crystal  space group  case  observed  method  remark  result
As$_{3}$B$_{4}$In$_{2}$P$_{3}$  Amm2  -  -  PBE+D3(BJ)  -  formation energy per atom 0.22 eV/atom
Mo$_{3}$S$_{8}$W  Imm2  -  -  GFN1-xTB (tight binding)  doubtful: it relaxed to a cell whose proportions differ from the given one's by over 8%  bulk modulus 56 GPa
HfZr2Ti3N6  P3m1  -  -  PBE  -  D(E) averaged from about 0.4 eV below to about 0.4 eV above E$_{F}$ 0.383 states/eV per atom
Fe$_{3}$SSe$_{2}$  P6$_{3}$/mmc  -  -  MACE-MPA-0 (machine-learned potential)  doubtful: it relaxed to a cell whose proportions differ from the given one's by over 8%  formation energy per atom -0.07 eV/atom
LaO$_{4}$Sb  Cmc2$_{1}$  -  -  PBE  -  electron effective mass 0.52 mₑ
C$_{3}$Nb$_{2}$Ta  Immm  biaxial ε$_{∥}$ = -2%, (001) plane  -  LDA  without LO-TO splitting  highest phonon wavenumber at q = 0 (without LO–TO splitting) 646 cm^-1
MnN$_{2}$Sn  P3m1  -  -  LDA  -  magnetic moment per atom 0.46 μ_B/atom
HfPtSe$_{4}$  P2/m  biaxial ε$_{∥}$ = -1.2%, (100) plane  -  PBE+D3(BJ)  -  elastic strain energy 2.334 meV/atom; mean biaxial stress (tension positive) -1.318 GPa
LaNbO$_{4}$  P-4m2  -  LaNbO4 (C2/c): optical gap = 4.35 eV (from a fit that allows for excitons, at an unstated temperature, by diffuse reflectance, on a powder)  GW (G0W0@PBE)  -  calculated E$_{g}$^dir 3.061 eV
chalcopyrite CuInSe2  I-42d  -2% uniaxial strain along [001]  -  MACE-MPA-0+D3(BJ) (machine-learned potential)  -  elastic strain energy 0.886 meV/atom; σ (uniaxial, tension positive) -0.564 GPa
ScCo6InN2  P4/mmm  -  -  PBEsol  -  D(E) averaged from about 0.2 eV below to about 0.2 eV above E$_{F}$ 0.652 states/eV per atom; spin polarization near the Fermi level -19.19 %; maximum atom-resolved spin moment 0.911 μB
CrN  I4/mmm  +1% biaxial strain in the (001) plane, other dimensions held  -  PBEsol  doubtful  D(E) averaged from about 0.4 eV below to about 0.4 eV above E$_{F}$ 0.617 states/eV per atom
ReSSe$_{3}$Ti  P3m1  -  -  r2SCAN  -  calculated bandgap energy 0.00 eV
Hg$_{2}$S$_{5}$SnZn$_{2}$  Imm2  -  -  MACE-MPA-0 (machine-learned potential)  -  softest optical mode frequency at q = 0 (negative if unstable) 27.93 cm^-1
ClMg$_{2}$P  P-6m2  -  -  r2SCAN  without LO-TO splitting  highest phonon wavenumber at q = 0 (without LO–TO splitting) 345 cm^-1
HgPbS$_{2}$  P4/mmm  -  -  PET-MAD-S 1.6 (machine-learned potential)  -  formation energy per atom -0.36 eV/atom